crystal; symmetry; case; method; volume [Å³/atom]; experiment
orthorhombic Ta4ZrNbW2Co4; Amm2, #38; +0.75% biaxial strain in the (001) plane; HSE06 hybrid DFT; 15.2; -
Au2In; Fd-3m; -; OFR2; 19.9; -
Cs2SnBrCl3I2; Fmm2; -; SevenNet-0 (machine-learned potential); 40.7; -
rhombohedral Sc2InAlN4; R-3m, #166; -0.75% biaxial strain in the (0001) plane; rMS-RPBEl; 11.1; -
rhombohedral YTa3Al8; R3m, #160; -; r2SCAN meta-GGA; 16.6; -
rhombohedral Li3TaSSe3; R3m, #160; -; r2SCAN meta-GGA; 30.0; -
hexagonal Ca2InCuP2; P-6m2, #187; -; r2SCAN meta-GGA; 21.6; -
triclinic VRuCoPt; P-1, #2; -; HSEsol; 12.4; -
tetragonal NbAs (niobium arsenide); I41md, #109; -; r2SCAN meta-GGA; 17.6; volume 17.39 Å³/atom (diffraction)
rhombohedral Hf2TiS6; R-3, #148; -; rVV10; 21.7; -
tetragonal Ag2ZnGeS4; I-42m, #121; -; HSE06 hybrid DFT; 21.8; -
monoclinic Ge3SiO8; C2/m, #12; -; rigid-ion Morse (force field); 9.1; -
cubic LaScF6; Fm-3m, #225; -; HSE06 hybrid DFT; 20.7; -
Al5AsSb4; R3m; +1% uniaxial strain along [1-100]; HSE06 hybrid DFT; 28.2; -
tetragonal Ag2CdSiSe4; I-42m, #121; +0.5% uniaxial strain along [001]; rMS-RPBEl; 26.3; -
trigonal Ga2AlNP2; P3m1, #156; -; PET-OMAD-S+D3(BJ) (machine-learned potential); 16.6; -
Rb2PtSe2; Immm; +3.6% biaxial strain in the (100) plane; HSE06 hybrid DFT; 31.6; -
La2CoGe; R3m; -; PET-OMat-S (machine-learned potential); 29.2; -
tetragonal Cd2Hg2ZnS5; I-4m2, #119; -1% biaxial strain in the (001) plane; r2SCAN meta-GGA; 24.2; -
cubic HfAuCuZn; F-43m, #216; -; r2SCAN meta-GGA; 16.0; -
wurtzite SiGe; P63mc, #186; -; rSCAN; 21.4; -
tetragonal NbPd4; I4/m, #87; -; PET-OMat-S (machine-learned potential); 15.6; -
cubic WRhCu4; F-43m, #216; -; HSE06 hybrid DFT; 12.4; -
tetragonal Mg2ScSn; P4/mmm, #123; at 4 GPa; HISS; 20.4; -
hexagonal SrCo3AlGa; P63/mmc, #194; -; r2SCAN meta-GGA; 16.3; -
ZnAt2; P-3m1; -; r2SCAN+D3(BJ); 34.9; -
cubic BeZn3Te4; P-43m, #215; +1.5% biaxial strain in the (111) plane; SevenNet-l3i5 (machine-learned potential); 28.6; -
trigonal In3AlAs2Bi2; P3m1, #156; -; HSE06 hybrid DFT; 31.6; -
tetragonal Nb3W2V; P4/mmm, #123; -; r2SCAN meta-GGA; 16.5; -
orthorhombic In3Ga3NPSb4; Pmm2, #25; -; DFT (PBEsol); 26.2; -
orthorhombic Ag3Zn5; Cmmm, #65; -; r2SCAN+SOC; 15.2; -
K3H2F; Immm; at 4.5 GPa; r2SCAN+D3(BJ); 17.5; -